According to HSE06 hybrid DFT, the neutral point defect Vac_Cl (site 1 of 2) in In2YRbCl6 (R3) (30-atom cell) has a calculated maximum gap around the Fermi energy of 2.343 eV, a calculated gap between the highest occupied and lowest unoccupied levels of 0.996 eV, a net spin magnetic moment per cell of 1 Bohr magnetons and a largest single-site spin moment (m_max) of 0.162 Bohr magnetons.
When undoped CdSnAs2 (chalcopyrite, I-42d) is measured, the band gap is 0.26 eV (298 K). According to vdW-DF-cx, the point defect Zr_Sn in chalcopyrite cadmium tin arsenide (25% Zr) has a calculated maximum gap around the Fermi energy of 0.207 eV and a calculated gap between the highest occupied and lowest unoccupied levels of 0.207 eV.
Experiment gives Bi2Se2Te (alloy, R-3m) a band gap of 0.25 eV (ARPES at 10-80 K). According to r2SCAN+rVV10, skippenite (Bi2Se2Te) has a calculated maximum gap around the Fermi energy of 1.017 eV and a calculated gap between the highest occupied and lowest unoccupied levels of 1.017 eV.
According to LC-ωPBE, the point defect Bi_Sn in SnCrRbSe4 (Pm) (1 in 4) (remark: doubtful) has a calculated maximum gap around the Fermi energy of 5.543 eV.
At the r2SCAN0 level, GaIn5P4As2 (P3m1) shows a calculated maximum gap around the Fermi energy of 1.885 eV and a calculated gap between the highest occupied and lowest unoccupied levels of 1.885 eV.
At the DFT (PBEsol) level, the point defect C_N (site 2 of 5) in SrCsN9 (C2/c) (1 in 36) shows a calculated maximum gap around the Fermi energy of 2.679 eV and a calculated gap between the highest occupied and lowest unoccupied levels of 0.409 eV.
Measurements on undoped Mg2SiO4 (forsterite, Pnma) find a band gap of 8.8 eV. According to DD-r2SCANH, the point defect In_Si in magnesium orthosilicate (P-3m1) (1 in 6) has a calculated maximum gap around the Fermi energy of 5.368 eV, a calculated gap between the highest occupied and lowest unoccupied levels of 2.308 eV, a net spin magnetic moment per cell of 1 Bohr magnetons and a largest single-site spin moment (m_max) of 0.304 Bohr magnetons.
In the lab, CuGaO2 (R-3m) shows a band gap of 2.55 eV (powder, optical absorption). At the evGW@r2SCAN level, delafossite copper gallium oxide shows a calculated maximum gap around the Fermi energy of 2.754 eV and a calculated gap between the highest occupied and lowest unoccupied levels of 2.754 eV.
Experiment gives undoped AgGaTe2 (chalcopyrite, I-42d) a band gap of 1.32 eV (300 K). At the HSE06 hybrid DFT level, Hg substituting for Ga in AgGaTe2 (I-42d) (1 in 8) shows a calculated maximum gap around the Fermi energy of 1.091 eV and a calculated gap between the highest occupied and lowest unoccupied levels of 0.000 eV.
In experiments on undoped ZnSe (F-43m), the band gap is 2.7 eV (bulk). According to DFT (PBEsol), the point defect Mn_Zn in zinc blende ZnSe (F-43m) (1 in 16) has a calculated maximum gap around the Fermi energy of 1.004 eV and a calculated gap between the highest occupied and lowest unoccupied levels of 1.004 eV.
At the DFT (PBEsol) level, the point defect Sb_Ge (4-fold site) in NiPt3Ti4Ge4 (P-4m2) (1 in 16) shows a calculated maximum gap around the Fermi energy of 0.718 eV and a calculated gap between the highest occupied and lowest unoccupied levels of 0.000 eV.
When undoped CdSnO3 (ilmenite, R-3) is measured, the band gap is 3.07 eV. At the BEEF-vdW level, a neutral Cd vacancy in ilmenite CdSnO3 (R-3) (40-atom cell) shows a calculated maximum gap around the Fermi energy of 1.527 eV and a calculated gap between the highest occupied and lowest unoccupied levels of 0.000 eV.